Calculated properties

1. Ga2S2Te (I41md), (100) surface, 10.8 Å film: PBE+D3(BJ) (remark: doubtful: it includes the strain energy of another functional's geometry) surface energy per unit area 0.86 J/m²
2. TiCoNi2Al2 (010) (Amm2), film thickness 6.1 Å: r2SCAN meta-GGA calculated energy band gap 0.00 eV
3. SiGe (11-20) (P3m1), hydrogen-terminated film, 7.9 Å thick: TPSS ionization energy 4.67 eV
4. yttrium orthoniobate (P2/c), neutral O vacancy defect (Vac_O) (4-fold site), supercell size: 24 atoms: DFT (PBEsol) maximum host-atom displacement Δr_max 0.098 Å
5. SnGeSTe (R3m): PET-OMat-S (machine-learned potential) formation energy from the elements -0.24 eV/atom
6. Cd3HgTe4 (P-43m): LDA (VWN) (remark: doubtful: it includes the strain energy of another functional's geometry) ΔH_mix relative to HgTe (F-43m) and CdTe (F-43m) 3.391 meV/atom
7. rhombohedral trinickel carbide (10-10), film thickness 6.5 Å: r2SCAN meta-GGA calculated energy band gap 0.00 eV
8. rock-salt tantalum(IV) carbide (Fm-3m), neutral O in an interstitial position (O_i), supercell of 32 atoms, under tantalum-rich conditions: SevenNet-0 (machine-learned potential) defect formation enthalpy ΔH_f 0.60 eV
9. BaSeO4 (Pnma), (100) surface, 13.7 Å film: DFT (PBE) electron affinity χ 2.20 eV
10. CsCl-type HfRu (110), film thickness 9.1 Å: DFT (PBE) (remark: doubtful: it includes the strain energy of another functional's geometry) surface energy per unit area 2.33 J/m²
11. orthorhombic Ag2SO4 (Fddd): r2SCAN meta-GGA V/N 13.6 A^3/atom; vs measured: volume 13.40 Å³/atom (diffraction)
12. BeZnSTe (11-20) (R3m), film thickness 3.9 Å: HSE06@PBE calculated energy band gap 4.06 eV
13. La3YO6 (Pm): DFT-LDA V/N 14.9 A^3/atom
14. WMoSe2S2 (P3m1): MACE-MPA-0+D3(BJ) (machine-learned potential) compression modulus 58 GPa
15. HfNbO4 (Pmmn), (010) surface, 7.2 Å film: DFT (PBE) mean distance to the closest neighbouring atom 2.010 Å, extent of the slab's atomic coordinates along the surface normal 5.743 Å, shortest interatomic distance d_min 1.968 Å
16. TaNbC (11-20) (P3m1), film thickness 6.3 Å: PET-OMAD-S (machine-learned potential) surface energy per unit area 3.38 J/m²
17. thallium tetrachlorozincate (P2_1): DFT (PBE) formation energy from the elements -1.14 eV/atom
18. ScTaGe2Te2 (P4mm), neutral Te interstitial, 24-atom cell: DFT-LDA N(E) within ~0.4 eV of E_F 0.405 states/eV per atom
19. In3Ga3PAs5 (R3), substitutional Si on the In site (Si_In) (site 3 of 3), 1/12 substitution: DFT (PBEsol) (remark: doubtful) substitution energy E_sub 0.47 eV
20. hafnium zirconate (110) (I4_1/a), film thickness 7.1 Å: RPBE ionization energy 5.63 eV
21. 3R-WS2 (R3m): GW (G0W0 from PBE) calculated energy band gap 1.41 eV; vs measured: optical gap 2.07 eV (3R)
22. Hf6O (P-31c), neutral O vacancy defect (Vac_O), supercell of 42 atoms, under hafnium-rich conditions: DFT (PBEsol) defect formation enthalpy ΔH_f 0.12 eV
23. K3NaTeSeO6 (P3): DFT-LDA (remark: doubtful: it includes the strain energy of another functional's geometry) ΔH_mix relative to K3NaTe2O6 (P-3) and K3NaSe2O6 (P-3) 1.942 meV/atom
24. alpha-Ga4GeO8 (C2/m), Si substituting for Ga (6-fold site), 1 in 8: revPBE (remark: doubtful: it includes the strain energy of another functional's geometry) substitution energy E_sub -0.36 eV
25. rhombohedral lanthanum gallium oxide: revPBE+D3(BJ) calculated lowest direct band-gap energy E_dir 3.928 eV; vs measured: LaGaO3 (Pnma): band gap 4.4 eV
26. SbAlSe3 (P3m1), neutral Al vacancy defect (Vac_Al), 35-atom simulation cell, with respect to the elemental phases: PET-OMat-S+D3(BJ) (machine-learned potential) defect formation enthalpy ΔH_f 1.75 eV
27. zirconium(III) nitride (P6_3/mmc), neutral N vacancy defect (Vac_N), 36-atom simulation cell, +0.8% equibiaxial strain parallel to (0001): DFT (PBEsol) N(E) within ~0.4 eV of E_F 0.285 states/eV per atom
28. R8 Ge (R-3), (11-20) surface, 17.5 Å film, hydrogen-capped: DFT (PBEsol) (remark: doubtful) N(E) within ~0.2 eV of E_F 0.047 states/eV per atom
29. Nb3Ag (P2/m), neutral Ag vacancy defect (Vac_Ag), supercell of 32 atoms, under niobium-rich conditions: r2SCAN+D3(BJ) defect formation enthalpy ΔH_f 2.54 eV
30. molybdenum mononitride (10-10) (P6_3/mmc), film thickness 12.4 Å: DFT (PBE) vacuum work function 4.77 eV; vs measured: MoN (phase not stated): work function 5.33 eV (capacitor top electrode material)
31. ScInSi2O7 (C2), substitutional N on the O site (N_O) (site 3 of 4), x_N = 14.3%: DFT (PBE) cell spin magnetic moment 1 μB, maximum local spin moment 0.475 μB
32. ScZnAlO4 (11-20) (R3m), film thickness 4.8 Å: DFT (PBE) electron affinity χ 2.66 eV